Q: What does r2SCAN+rVV10 give for In₂SbTe in P4/mmm?
A: The flat-surface solar absorptance is 39 % and the plasmonic quality factor −ε1/ε2 at 800 nm is 0.00.

Q: What does GGA-PBEsol give for LiCoNbSe₄ in R3m?
A: The ΔHf is -0.77 eV per atom.

Q: What does r2SCAN meta-GGA give for Mg₂SiTe₄ in Pnma?
A: The D_calc is 4.60 g/cc, the energy relative to competing phases is 20 meV/atom and the cohesive energy (E_coh) is 3.08 eV per atom.

Q: What does PBEsol, quasi-harmonic to first order give for ZnSn(BO₃)₂ in R3̄?
A: The direction-averaged linear CTE at 300 K from PBEsol is 7.0 ×10⁻⁶ K⁻¹, the average linear thermal expansion coefficient from 300 to 1000 K calculated with PBEsol is 8.4 ×10⁻⁶ K⁻¹ and the PBEsol Grüneisen parameter γ at 300 K is 1.14.

Task: estimate the r2SCAN meta-GGA result for RbSbS₂ in C2/c (gap: HSE06, wavelength: 589, thickness: 500).
Answer: calculated Kane energy parameter of the lowest vertical band-to-band transition 0.00 eV

Task: estimate the r2SCAN+rVV10 result for lithium tetraborate (Li₂B₄O₇) in I4₁cd (remark: without LO-TO splitting).
Answer: top zone-centre optical mode 1512 1/cm
In the lab, Li2B4O7 (I41cd) shows a highest zone-centre phonon of 1428 cm⁻¹ (Raman scattering).

Task: estimate the PBE0 result for vanadium pentoxide (V₂O₅) in Pmmn.
Answer: ΔHf -2.38 eV per atom
As measured, it has a formation enthalpy of -370.6 kcal/mol (298.15 K).

Q: What does HSE06 hybrid DFT give for Li₄MoO₅ in I4?
A: The calculated band gap is 4.34 eV.

Task: estimate the r2SCAN meta-GGA result for Sr₂ScTaO₆ in C2/m.
Answer: high-frequency dielectric constant 4.29, lowest zone-center optical phonon frequency 64 1/cm, max. Gamma-point phonon frequency (incl. LO/TO splitting) 838 1/cm and mean wavenumber of the polar vibrational modes 164 1/cm

Task: estimate the r2SCAN+rVV10 result for (HF)3(OF2) in P1 (no spin).
Answer: ΔHf -1.12 eV per atom

Q: What does r2SCAN meta-GGA give for Tl₄As₂O₇ in P3̄m1?
A: The net spin moment is 0.00 μB per atom.

Task: estimate the r2SCAN meta-GGA result for cubic perovskite CaMoO₃ in Pm3̄m.
Answer: D_calc 4.99 g/cc, energy relative to competing phases 125 meV/atom, cohesive energy (E_coh) 5.77 eV per atom and density of states at the Fermi energy 0.26 per eV per atom
Measurements on CaMoO3 (perovskite type, Pnma) find a density of 5.171 g/cm³ (X-ray cell volume).

Q: What does r2SCAN meta-GGA give for MgSnO3 in Pna21?
A: The mean atomic volume is 10.8 Å^3/atom.

Q: What does r2SCAN+D4 give for PtO(SO₄) in P1̄?
A: The D_calc is 5.99 g/cc.

Q: What does r2SCAN meta-GGA give for NaCu₂S₂ in I4/mmm?
A: The ΔHf is -0.59 eV per atom.

Q: What does HSE06 hybrid DFT give for PrAlO3 in R-3c (remark: 4f levels left out)?
A: The calculated Eg^dir is 5.55 eV.

Q: What does GGA-PBEsol give for Zr2Nb3Al in P63/mmc?
A: The net spin moment is 0.00 μB per atom.

Q: What does Boltzmann equation in PET-MAD, on a structure that the potential relaxed and DFT didn't give for HfTaN₃ in Pmm2 (temperature: 300)?
A: The proportion of lattice thermal conductivity due to interband phonon tunnelling at 300 K (Boltzmann transport, machine-learned interatomic potential) is 1 %, the MLIP-BTE ratio of four-phonon to total scattering for heat-conducting modes at T = 300 K is 3 % and the cutoff MFP giving half of the total lattice thermal conductivity at 300 K by the BTE with a machine-learned force field is 40.5 nm.

Task: estimate the r2SCAN+U result for FeCrO₃ in R3̄.
Answer: largest site-resolved magnetic moment 3.90 Bohr magnetons, magnetic polarization J 0.47 T and energy of the lowest non-ferromagnetic order relative to the ferromagnetic state -143.4 meV per magnetic atom

Task: estimate the Boltzmann equation in PET-MAD, on a structure that the potential relaxed and DFT didn't result for Rb₂Pt₃Se₄ in Fmmm (temperature: 300).
Answer: proportion of lattice thermal conductivity due to interband phonon tunnelling at 300 K (Boltzmann transport, machine-learned interatomic potential) 11 %, MLIP-BTE ratio of four-phonon to total scattering for heat-conducting modes at T = 300 K 21 % and cutoff MFP giving half of the total lattice thermal conductivity at 300 K by the BTE with a machine-learned force field 7.7 nm

Q: What does GGA-PBEsol give for Zr₃N₂ in Immm?
A: The electron-phonon resistivity at 300 K is 24.3 μΩ cm.

Task: estimate the r2SCAN+rVV10 result for Th₅SiBi₃ in P6₃/mcm.
Answer: mean atomic volume 29.3 Å^3/atom

Q: What does HSE06 hybrid DFT give for AuICl₂ in C222₁?
A: The calculated band gap is 1.20 eV.

Task: estimate the GGA-PBEsol result for Na₅Si(PO₄)₃ in R3̄.
Answer: D_calc 2.92 g/cc

Q: What does an independent-particle absorption spectrum (r2SCAN+rVV10, shifted to HSE06's gap) give for KBr₂Cl in P4/mmm (gap: HSE06, wavelength: 589, thickness: 500)?
A: The calculated optical absorption edge minus bandgap is 0.77 eV, the spread in the absorption edge across light polarizations is 3.13 eV, the absorption coefficient at 589 nm is 0.00 per μm, the theoretical maximum solar cell efficiency for a film 500 nm thick is 1.2 % and the birefringence at a wavelength of 589 nm is 1.236.

Q: What does r2SCAN+rVV10 with independent particles and G0W0's gap, where absorption reaches 1 per μm give for NaNbTe2 in P63/mmc (remark: by direct transitions alone, 0.38 eV above the indirect gap)?
A: The E(α = 1 μm⁻¹) is 1.19 eV.

Task: estimate the r2SCAN+rVV10, averaged at 300 K result for CuZrTaS₅ in P2₁/m.
Answer: average hole effective mass 1.32 m0

Q: What does G0W0@r2SCAN (with r2SCAN's spin-orbit coupling added) give for NaSb3O4I2 in Amm2?
A: The calculated direct bandgap Eg,dir (G0W0 with SOC) is 2.70 eV and the calculated minimum direct gap minus fundamental gap from G0W0 with spin-orbit coupling is 0.31 eV.

Q: What does HSE06 hybrid DFT give for NaAuH3 in C2/m?
A: The calculated band gap is 0.53 eV.

Task: estimate the GGA-PBE result for Ga₄Al₆Sn in I4/mmm (wavelength: 633, thickness: 10).
Answer: average 700–1350 nm optical absorption per particle volume for a small spherical nanoparticle in water 0.5 μm² per μm³ and avg. imaginary dielectric constant from band-to-band transitions (800–2500 nm) 100.6

Task: estimate the r2SCAN, harmonic result for Hf2RuPdSn2 in P-4m2 (element: Sn).
Answer: lowest zone-center optical phonon frequency from r2SCAN (imaginary modes shown as negative) 78 1/cm, r2SCAN wavenumber of the highest optical mode at Γ excluding the non-analytical term 181 1/cm, lowest phonon frequency at cell-doubling wave vectors from r2SCAN (negative values denote imaginary modes) 44 1/cm, r2SCAN imaginary soft-mode frequency (most negative value, 0 if none) 0 1/cm, ω_max (r2SCAN) 199 1/cm and r2SCAN phonon frequency averaged over all modes 127 1/cm

Q: What does r2SCAN meta-GGA give for ScIr2 in I-42d?
A: The ΔHf is -0.82 eV per atom.
In the lab, ScIr2 (Fd-3m) shows a formation enthalpy of -199 kJ/mol (by direct synthesis calorimetry).